SrNbSbS6 (space group P312) by MACE-MPA-0 (machine-learned potential) -> C44 9.82 GPa
SiO2 (space group Pna21), +1.5% uniaxial strain along [001] by PBE -> energy relative to the unstrained structure 0.584 meV per atom, applied uniaxial stress (σ > 0 for tension) 0.992 GPa
WN (space group P63/mmc) by PBE -> volume per atom 10 Å3/atom; vs measured: WN (P-6m2): volume = 10.23 Å³/atom (diffraction)
YGa2Al3N6 (space group P3m1) by PW91 -> volume per atom 12 Å3/atom
HfZrO4 (space group P-4m2) by GW (G₀W₀@PBE) -> computed minimum direct energy gap 5.942 eV
Ga4TeSeS2 (space group P3m1) by PET-MAD-S 1.6+D3(BJ) (machine-learned potential) -> G_H 20.28 GPa, Hill-averaged Young's modulus 50.51 GPa, C11 96.37 GPa, C12 25.39 GPa, C13 11.05 GPa, C33 40.60 GPa
melilite-type Ba2CoSi2O7, spins ferromagnetic by PBEsol -> magnetization M 0.2 μB per atom
Mo3Fe3Al2C2 (space group P-4m2), at 4 GPa by PBE -> volume per atom 12 Å3/atom
ω-Nb (space group P6/mmm) by PBEsol (remark: without LO-TO splitting) -> maximum zone-center phonon frequency (no LO-TO splitting) 202 cm⁻¹
TiAl3N4 (space group P-43m) by r2SCAN (remark: doubtful) -> spin polarization near E_F 74.57 %
beta-Co, started as fcc by PBEsol -> magnetization M 1.6 μB per atom; vs measured: saturation moment per atom = 1.8 μB (fcc)
Zn5HgSe5Te (space group P3m1) by PET-OMat-S (machine-learned potential) -> G_H 22.21 GPa, Hill-averaged Young's modulus 57.95 GPa, C11 78.07 GPa, C12 35.94 GPa, C13 30.20 GPa, C33 96.91 GPa
cubic GeSe by rVV10 -> Debye temperature from elastic constants 321.4 K
Ga5P2Bi3 (space group Imm2), -3% biaxial strain in the (100) plane by PBE -> cell parameter a 4.354 angstrom, lattice parameter b 20.99 angstrom, c 5.846 angstrom, D_calc 6.449 g/cm³, average nearest-neighbour interatomic distance 2.498 angstrom, shortest Bi–neighbor distance in the first coordination shell 2.686 angstrom
BaSrZr2O6 (space group Amm2), +2.4% biaxial strain in the (100) plane by PBE -> volume per atom 15 Å3/atom
GeSi8C3 (space group Cm), +1% uniaxial strain along [001] by GFN1-xTB (tight binding) -> computed band gap 0.0 eV
Ge2InSbTe5 (space group P3m1) by rev-vdW-DF2 -> electronic DOS in a window of about ±0.4 eV centered on the Fermi energy 0.329 states/eV per atom
CdZnSSe (space group Pmm2) by LAK -> formation enthalpy -0.9 eV/atom
Ba2SrZr3O9 (space group Pmm2) by MACE-MPA-0 (machine-learned potential) -> G_H 78.69 GPa, Hill-averaged Young's modulus 200.0 GPa, Poisson's ratio (Voigt–Reuss–Hill average) 0.271, longitudinal wave velocity of the polycrystalline aggregate 6.644 km s⁻¹, S-wave velocity of the polycrystalline material 3.726 km s⁻¹, Debye temperature from elastic constants 498.0 K
InGaPAs (space group R3m), -1.2% biaxial strain in the (0001) plane by PET-MAD-S 1.6 (machine-learned potential) -> lowest ω_opt(Γ) (< 0 if imaginary) 58.89 cm⁻¹
Hf2Ti2C3N (space group R3m), at 6 GPa by PBE -> electronic DOS in a window of about ±0.2 eV centered on the Fermi energy 0.182 states/eV per atom
Li2TiO3 (space group Immm) by MACE-MPA-0 (machine-learned potential) -> B_0 124 GPa
CuNi3Sn2Bi (space group Cm), -2% uniaxial strain along [001] by PET-OMat-S (machine-learned potential) -> volume per atom 17 Å3/atom
Nb2Zr2N3 (space group I4/mmm), +2.4% uniaxial strain along [110] by LDA -> computed band gap 0.0 eV